## BaAg2SiSe2Te2 [Fmm2], +2% uniaxial strain along [001]
PBEsol results
mean atomic volume: 28 Å³/atom

## Ti2Ni4InGa [P4/mmm]
HSEsol results
remark: doubtful: it relaxed to a cell whose proportions differ from the given one's by over 8%
mean atomic volume: 13 Å³/atom

## Pd5Al3 [Cmmm]
PET-MAD-S 1.6 (machine-learned potential) results
mean atomic volume: 14 Å³/atom

## Sc4FeZnAlGa [R3m]
r2SCAN results
mean atomic volume: 18 Å³/atom

## Ti5In4Al [P4/mmm]
PBEsol results
mean atomic volume: 18 Å³/atom

## VWB4 [Pmmm], -2% uniaxial strain along [100]
r2SCAN results
mean atomic volume: 8 Å³/atom

## Pb4SnSe2Te3 [Imm2], +4.5% equibiaxial strain in (010)
PET-OMat-S (machine-learned potential) results
mean atomic volume: 35 Å³/atom

## C7H7ClO4 [P-1], under 1 GPa
HSE06+D3(BJ) results
remark: doubtful: the cell isn't fully relaxed
mean atomic volume: 10 Å³/atom
measured: C7H7ClO4 (P-1) at ambient pressure: volume = 10.36 Å³/atom (120 K, diffraction)

## CdZrF6 [R-3]
r2SCAN results
mean atomic volume: 19 Å³/atom

## MnIr4CuCd2 [P4/mmm]
PBEsol results
remark: doubtful: it relaxed to a cell whose proportions differ from the given one's by over 8%
mean atomic volume: 15 Å³/atom

## Hg2Be2SeTe3 [P3m1], +0.8% equibiaxial strain in (10-10)
PBEsol results
mean atomic volume: 27 Å³/atom

## Sn3PbO8 [Pm], +2% equibiaxial strain in (001)
MACE-MPA-0 (machine-learned potential) results
mean atomic volume: 13 Å³/atom

## Zr2CrMnCo2 [Cmcm], +1.5% biaxial strain in the (100) plane
r2SCAN results
remark: doubtful: it relaxed to a cell whose proportions differ from the given one's by over 8%
mean atomic volume: 15 Å³/atom

## Pb2VO4 [I4/mmm]
PBEsol results
mean atomic volume: 13 Å³/atom

## Mg2InSbO6 [R3], +2% strain applied along the [0001] axis
PET-OMAD-S (machine-learned potential) results
mean atomic volume: 11 Å³/atom

## SrAg2S2 [I4_1/amd], +0.75% strain applied along the [100] axis
r2SCAN results
mean atomic volume: 24 Å³/atom